DFT results

Te<sub>3</sub>Zr, neutral V<sub>Zr</sub> center in a sheet, 32-site supercell | EV93 (remark: doubtful) | work function: 4.52 eV
Sc<sub>3</sub>Se, (001) thin film, t ≈ 8 Å, outermost Sc atoms replaced with Al | PBEsol | DOS within ~0.2 eV of E<sub>F</sub>: 0.737 states/eV per atom
Lu2Te3 in R-3, Sc substituting for Lu (site 2 of 3), 1 in 12 | HSE06 | energy of substitution: 0.31 eV
Ni<sub>2</sub>Si in P-62m, hexagonal | MACE-MPA-0 (machine-learned potential) | formation energy per atom: -0.55 eV atom⁻¹; vs measured: Ni2Si (Pnma): formation enthalpy -141 kJ/mol (thermochemical value of Oelsen and Samson-Himmelstjerna)
As<sub>4</sub>Ga<sub>6</sub>InP<sub>3</sub> in R3m, rhombohedral | revPBE0 | calculated maximum gap around the Fermi energy: 2.226 eV | calculated HOMO-LUMO gap: 2.226 eV
Bi<sub>3</sub>Pd<sub>3</sub>Sb in R-3, rhombohedral, Au<sub>Bi</sub> center, substituted fraction x = 1/12 | PET-OMat-S (machine-learned potential) | energy of substitution: 0.28 eV
AgCoCu<sub>4</sub> in P4mm, tetragonal, (110) face, film 5.5 angstroms in thickness | PBEsol | surface energy per unit area: 1.71 J/m²
GeIrV<sub>6</sub> in Pm-3, cubic | MVS | DOS within ~0.4 eV of E<sub>F</sub>: 0.934 states/eV per atom
Ru2NiAl3 in P4/mmm, (110) surface, 4.2 Å film | HSE06 (remark: doubtful: it includes the strain energy of another functional's geometry) | surface energy per unit area: 2.44 J/m²
Mn3PtNi4 in Cmmm | WC | magnetic moment: 1.60 Bohr magnetons per atom
Au<sub>2</sub>Ca<sub>6</sub>Cu<sub>10</sub>Ga<sub>9</sub>Mg<sub>3</sub> in C2, monoclinic, middle dopant–dopant configuration | HSE06 | DOS within ~0.4 eV of E<sub>F</sub>: 0.377 states/eV per atom
B<sub>2</sub>BaO<sub>7</sub>Sb<sub>2</sub> in R32, rhombohedral | DSH | calculated maximum gap around the Fermi energy: 4.497 eV | calculated HOMO-LUMO gap: 4.497 eV
CmO2 in Fm-3m | r2SCAN | maximum local spin moment: 5.925 μB
CoAlCl6, cobalt-site germanium in a sheet, 1 out of 4 | HSE06 (remark: doubtful: it includes the strain energy of another functional's geometry) | energy of substitution: -0.15 eV
AgRbS<sub>3</sub> in C2/c, monoclinic, (001) face, film 3.5 angstroms in thickness | PET-OMat-S (machine-learned potential) | surface energy per unit area: 0.10 J/m²
CuFe<sub>2</sub>Pd<sub>6</sub> in Fmmm, orthorhombic | PBEsol+DMFT | largest paramagnetic-state d-shell local moment at long times: 2.937 μB | largest equal-time local magnetic moment of any d shell: 3.056 μB
Au<sub>4</sub>Ga<sub>2</sub>Mg<sub>2</sub>Sr<sub>3</sub> in P-3m1, trigonal, neutral Ga<sub>Mg</sub> center, 33-site supercell | r2SCAN | DOS within ~0.4 eV of E<sub>F</sub>: 0.514 states/eV per atom
Fe<sub>5</sub>NiPd<sub>2</sub>Pt<sub>2</sub> in P4mm, tetragonal, (110) face, film 7.5 angstroms in thickness | r2SCAN | magnetic moment: 1.81 Bohr magnetons per atom
AlInS<sub>3</sub>, two-dimensional (2D) nanosheet | LDA | ionization energy: 7.02 eV
AsPd<sub>5</sub>Zr in P4/mmm, tetragonal, neutral V<sub>Zr</sub> center, vs. pure elements, 28 atoms/cell | TM (remark: doubtful: it includes the strain energy of another functional's geometry) | ΔE<sub>f</sub>: 3.67 eV
Co<sub>2</sub>Fe<sub>5</sub>Ni in I4/mmm, tetragonal, neutral V<sub>Fe</sub> center (next to 8 Fe), vs. pure elements, 32 atoms/cell | MACE-MPA-0 (machine-learned potential) | ΔE<sub>f</sub>: 1.79 eV
AuB<sub>2</sub>Pt in F222, orthorhombic | MACE-MPA-0 (machine-learned potential) (remark: doubtful: the cell and its end members may not have kept one structure) | ΔH<sub>mix</sub> relative to PtB (I4/mmm) and AuB (I4/mmm): 28.19 meV atom⁻¹
Sr2SnO4 in P42/ncm, P substituting for Sn, 1 in 4 | HSE06 (remark: doubtful) | net spin magnetisation per cell: 0.500 μB | maximum local spin moment: 0.110 μB
BaCaPb in Pnma, In substituting for Pb, 1 in 8 | r2SCAN | energy of substitution: 1.16 eV
MgTiPtPd in F-43m | rev-vdW-DF2 | DOS within ~0.4 eV of E<sub>F</sub>: 0.808 states/eV per atom
Ag<sub>2</sub>CuSSe<sub>3</sub>Ta in Cm, monoclinic | BEEF-vdW | m<sub>e</sub>*: 0.51 m_0
Hf<sub>2</sub>InRh<sub>2</sub> in P4/mbm, tetragonal, (100) face, film 7.5 angstroms in thickness | PBEsol+DMFT | largest paramagnetic-state d-shell local moment at long times: 0.051 μB | largest equal-time local magnetic moment of any d shell: 1.228 μB | QP mass enhancement: 1.031
Ag<sub>6</sub>Au<sub>7</sub> in R-3m, rhombohedral, (10-11) face, film 4.6 angstroms in thickness | HSE06 (remark: doubtful) | work function: 4.80 eV
Co<sub>3</sub>Ga in Fm-3m, cubic, Ni<sub>Co</sub> center (next to 8 Co), substituted fraction x = 1/24 | r2SCAN | energy of substitution: 0.02 eV
Al<sub>2</sub>In<sub>4</sub>N<sub>5</sub>P in P3m1, trigonal, C<sub>N</sub> center (site 5 of 5), substituted fraction x = 1/15 | r2SCAN | energy of substitution: 2.66 eV
MnN in I4/mmm, tetragonal, B<sub>N</sub> center, substituted fraction x = 1/16 | BEEF-vdW | DOS within ~0.4 eV of E<sub>F</sub>: 0.499 states/eV per atom | spin polarisation in the vicinity of the Fermi level: -5.67 % | net spin magnetisation per cell: 0.856 μB | maximum local spin moment: 3.055 μB
I<sub>2</sub>La<sub>2</sub>Sn in P-3m1, trigonal, neutral V<sub>Sn</sub> center, vs. pure elements, 35 atoms/cell | rVV10 (remark: doubtful) | ΔE<sub>f</sub>: 2.68 eV